DFT (r2SCAN) predicts that PtZn (space group #59) has a volume of 14.5 Å³/atom. In the lab, PtZn (P4/mmm) shows a volume of 14.40 Å³/atom (diffraction).
r²SCAN+D3(BJ) predicts that CuS2C2O6Cl6 (space group #2) has a heat of formation of -0.71 eV atom⁻¹.
vdW-DF2 predicts that CoSn2 (space group #140) ((100) biaxial strain, ε∥ = +1.6%, ε⊥ = 0) has an average DOS within approximately ±0.2 eV of the Fermi level of 0.767 states/eV per atom, a strain energy of 5.099 meV/atom and a mean in-plane normal stress in the tension-positive convention of 2.251 GPa.
LAK gives MgIn2SiN4 (space group #121) ((001) plane strained biaxially by +0.8%) a hole conductivity effective mass (directional harmonic mean) of 0.979 m_0.
evGW0@r²SCAN predicts that Na2HgSnCl6 (space group R3) has a calculated minimum direct band gap of 3.854 eV.
SevenNet-0 (machine-learned potential) gives Sc3Au2Al4 (space group C2/m) a min. optical phonon freq. at Γ (imag. as negative) of -44.74 1/cm.
hybrid DFT (HSE06) gives CsNaMgPb (space group #40) (uniaxially strained by -1.5% along [001]) a calculated E_gap of 0.00 eV.
MACE-MPA-0 (machine-learned potential) predicts that Y6ScAlN8 (space group #10) has a Voigt–Reuss–Hill shear modulus of 102.8 GPa, a polycrystalline Young's modulus (Hill) of 255.2 GPa, a VRH Poisson's ratio of 0.242, a speed of sound (longitudinal, polycrystalline) of 7.428 km s⁻¹, an isotropic aggregate VS of 4.335 km s⁻¹ and a Debye temperature from elastic constants of 599.5 K.
hybrid DFT (HSE06) predicts that Na2SrSnSe4 (space group #121) has a calculated E_gap of 2.74 eV.
DFT-PBEsol predicts that Cs2NiF5 (space group #123) has a K0 of 26 GPa.
DD-r²SCANH gives C6H2Br2N2O (space group P212121) a calculated E_gap of 3.98 eV.
r²SCAN+rVV10 predicts that Pt3Nb2S8 (space group #164) has a volume of 24.7 Å³/atom.
DFT (r2SCAN) gives TaCoNiTi (space group #216) a calculated E_gap of 0.00 eV.
LDA (VWN) gives YScGaN3 (space group Imm2) a hole conductivity effective mass (directional harmonic mean) of 0.455 m_0.
rev-vdW-DF2 gives C6H3I3 (space group P212121) (at 4.5 GPa) a hole conductivity effective mass (directional harmonic mean) of 1.068 m_0.
DFT (r2SCAN) gives Pt3Pd5 (space group I-4m2) a unit-cell parameter a of 3.916 Å, a lattice parameter c of 15.72 Å, a mass per unit volume of 15.40 g/cm3 and a ⟨dNN⟩ of 2.760 Å.